Q: What does DFT (PBE) give for Na₄BaN₂ in I4₁/amd (under an applied pressure of 4 GPa)?
A: The cell parameter a is 4.440 Å, the c lattice constant is 28.72 Å, the crystallographic density Dx is 3.019 g/cc, the mean nearest-neighbour (NN) spacing is 2.380 Å, the smallest first-neighbour distance of sodium is 2.221 Å and the maximum distance from Na to its first-shell neighbors is 2.562 Å.

Q: What does DFT (PBEsol) give for Y₅Pt₂Bi in I4/mcm (with the lattice vectors of Y₅Ni₂Bi) (remark: doubtful: the average over energy may be far from the value at the Fermi level itself, and can even change the other way)?
A: The DOS within ~0.4 eV of EF is 0.905 states/eV per atom.

Q: What does MACE-MPA-0 (machine-learned potential) give for zinc-blende gallium arsenide in F4̄3m (-1% equibiaxial strain in (110)) (remark: without LO-TO splitting)?
A: The highest Γ-point phonon frequency is 253 1/cm.
Measurements on unstrained GaAs (F-43m) find a highest zone-centre phonon of 267.5 cm⁻¹ (zone-centre TO phonon).

Task: estimate the DFT (PBE) result for zirconium monogermanide in Fm3̄m.
Answer: DOS within ~0.2 eV of EF 0.247 states/eV per atom, average Fermi velocity 4.702 10⁵ m/s, VRH shear modulus G 46.48 GPa, Young's modulus E in the Hill approximation 122.2 GPa, single-crystal elastic constant C11 259.8 GPa and single-crystal elastic constant C12 35.11 GPa